* ZnAl$_2$SnAs$_4$ (#121): HSE06+D3 energy of formation -0.38 eV/atom
* Gd7Cu16TaO32 (P2): r²SCAN+U density 7.60 g/cm³, energy above competing phases 31 meV/atom
* BaPdSe$_2$ (#63): r2SCAN shear modulus 18 GPa, Young's modulus 46 GPa
* La$_{23}$CmCu$_{23}$AuBi$_{32}$ (#1): HSE06 calculated band gap 0.47 eV
* YBCO (Ba2YCu3O7), neutral O vacancy, O-rich: r2SCAN defect formation energy 1.23 eV
* Ba$_4$Mg$_2$Cd$_2$SbAs$_3$F$_4$ (#35): r2SCAN net moment 0.00 μB/atom
* Cu$_4$TiS$_4$ (#121): r²SCAN+rVV10 volume 16.9 Å³/atom
* ZrVCu$_4$ (#216): r2SCAN largest atomic moment 2.65 μB, magnetisation 0.61 T, size of the spin polarisation at Fermi level 11 %, lead of parallel spins over the best other order 89 meV per magnetic atom
* Rb2CuAs (Cmcm): HSE06 calculated least direct gap 1.80 eV
* BaLaMgWO$_5$N (#1): r2SCAN density 7.32 g/cm³, energy above competing phases 33 meV/atom, cohesive energy 6.23 eV/atom
* KMo$_6$Se$_2$S$_{10}$ (#2): revTPSS net moment 0.00 μB/atom
* Ba$_4$Nb$_2$O$_9$ (#176): an estimate of Ce³⁺'s light (r²SCAN+U ΔSCF and a learned potential's force constants, scaled to measurement) estimated energy of Ce³⁺'s 5d-4f emission 2.60 eV
* SiSe2 (P42/nmc): r2SCAN bulk modulus 25 GPa
* Y$_7$Sb$_3$Se$_6$ (#162): r²SCAN+rVV10 energy of formation -1.86 eV/atom
* K$_2$Os$_2$O$_9$ (#2): HSE06 calculated band gap 2.68 eV
* Li18Cd11Sn9SbHS39 (P1): r2SCAN net moment 0.00 μB/atom